First-principles data

Crystal  Symmetry  System  Theory  Result  experiment
K6Mg3As4S12  I-43d, no. 220  -  DFT-HSE06  cell volume per atom 29.0 Å³ per atom  -
BaCu2O4  Cmmm, no. 65  start: r²SCAN  G0W0 from r2SCAN  minimum direct gap from r²SCAN-based G₀W₀ 2.98 eV; direct QP gap minus fundamental QP gap (G_0W_0 from r2SCAN) 0.34 eV  -
Na2YO2  P-3m1, no. 164  -  r2SCAN+rVV10  cell volume per atom 17.5 Å³ per atom  -
Rb2ZnAlAs2Br  Cmme  -  DFT-HSE06  computed energy band gap 1.54 eV  -
Th2NiB10  Pbam, no. 55  -  DFT-r2SCAN  ω_max(Γ) without LO-TO splitting 1179 cm-1; min. optical phonon freq. 85 cm-1; root-mean-square vibrational frequency 603 cm-1  -
La2ZnO4  Pnma, no. 62  -  DFT-HSE06  lattice thermal conductivity (LTC) along the highest-LTC direction, HSE06-BTE, 300 K 4.33 W/mK  -
Mg3W2Mo3N10  R3m, no. 160  -  DFT-r2SCAN  G 212 GPa; Young's modulus of elasticity 512 GPa  -
Sc4Zr2Si3B3Se3  P-62m, no. 189  (11-22)-oriented surface  DFT-r2SCAN  surface formation energy 1.34 J m-2  -
Pd2Ga2Al  P-3m1, no. 164  -  DFT-r2SCAN  cell volume per atom 16.0 Å³ per atom  -
molybdenum trioxide  Ama2, no. 40  carriers: holes  full matrix elements in PBEsol, on HSE06's bands  hole mobility calculated with full matrix elements 8 cm²/(V s)  -
wurtzite gallium nitride  -  -  an independent-particle absorption spectrum (r2SCAN, shifted to HSE06's gap)  computed optical absorption edge minus bandgap 0.02 eV; 589 nm birefringence 0.028; refractive index at a wavelength of 589 nm 2.29  refractive index = 2.4 (wurtzite, at 555 nm, 300 K)
Bi4WMoO12  P2_1, no. 4  -  DFT-r2SCAN  computed energy band gap 2.42 eV  Bi4WMoO12 (alloy, Pca21): band gap = 2.59 eV (diffuse reflectance)